First-principles data

Crystal & Space group & Theory & Remark & Result & experiment \\
\hline
HgS & Pnma & HSE06 & - & calculated least direct gap 3.02 eV & HgS (cinnabar (alpha), P3121): band gap = 2.1 eV (direct) \\
Tl2In2Ga2Te9 & P-4 & HSE06 & - & calculated least direct gap 1.57 eV & - \\
AlAs & P63mc & HSE06 & - & calculated least direct gap 2.69 eV; calculated band gap with spin-orbit coupling 2.20 eV & AlAs (F-43m): smallest direct gap = 3.13 eV; AlAs (zincblende, F-43m): band gap = 2.15 eV (298 K) \\
gallium orthoniobate & P2/c & r2SCAN & - & calculated least direct gap 3.71 eV & - \\
cubic zinc thioindate & - & HSE06 & - & calculated least direct gap 2.56 eV & ZnIn2S4 (hexagonal, P63mc): band gap = 2.5 eV (powder, 300 K, UV-Vis diffuse reflectance) \\
Bi5Sb3S12 & R3 & HSE06 & - & calculated least direct gap 2.40 eV & - \\
CsHf6O2(CN2)3F15 & Cm & r2SCANh & - & calculated least direct gap 4.69 eV; calculated band gap with spin-orbit coupling 4.68 eV; density 5.25 g/cm³; energy above competing phases 34 meV/atom & - \\
ErInO3 & P63cm & HSE06 & 4f levels left out & calculated least direct gap 3.74 eV; calculated band gap with spin-orbit coupling 3.48 eV & - \\
BaLa2ZnTe4S & I4/mcm & HSE06 & - & calculated least direct gap 1.38 eV & - \\
Al4As2S3 & Imm2 & HSE06 & - & calculated least direct gap 2.47 eV & - \\
CuMg2AlTe4 & I-42m & HSE06 & - & calculated least direct gap 2.54 eV & - \\
Cs6InGaSb4 & P21/m & r2SCAN & - & calculated least direct gap 1.08 eV & - \\
YInO2F2 & P21 & HSE06 & - & calculated least direct gap 4.21 eV & - \\
Sn(NH3)BrCl & Cm & HSE06 & - & calculated least direct gap 3.51 eV & - \\
magnesium orthostannate & Pbam & HSE06 & - & calculated least direct gap 4.75 eV & - \\
WSe2 & P63/mmc & HSE06+D3 & - & calculated least direct gap 2.12 eV; density 10.00 g/cm³; energy above competing phases -637 meV/atom & smallest direct gap = 1.62 eV (300 K, piezoreflectance), density = 9.2 g/cm³ (hexagonal, 298 K) \\
CsAg3Hg2SnAs4Te2Se10 & C2 & HSE06 & - & calculated least direct gap 1.56 eV; calculated band gap with spin-orbit coupling 1.45 eV & - \\
CaSnTe2 & C2/m & HSE06 & - & calculated least direct gap 1.33 eV; calculated band gap with spin-orbit coupling 1.10 eV & - \\
epsilon-diindium trisulfide & - & HSE06 & - & calculated least direct gap 1.70 eV; calculated band gap with spin-orbit coupling 1.46 eV; density 4.89 g/cm³; energy above competing phases 33 meV/atom & In2S3 (β, I41/amd): smallest direct gap = 2.03 eV (300 K, optical), band gap = 2.0 eV, density = 4.63 g/cm³ (300 K) \\
BaGaP2N5 & P212121 & HSE06 & - & calculated least direct gap 4.98 eV & - \\
AgCuSiTe3 & Cc & HSE06 & - & calculated least direct gap 0.98 eV & - \\
ZrO(O2) & P21/m & HSE06 & - & calculated least direct gap 5.34 eV & - \\
CsHgInSe3 & C2/c & HSE06 & - & calculated least direct gap 1.92 eV & - \\
delafossite AgTaN2 & - & HSE06 & - & calculated least direct gap 2.17 eV; calculated band gap with spin-orbit coupling 1.73 eV; density 9.79 g/cm³; energy above competing phases 261 meV/atom & - \\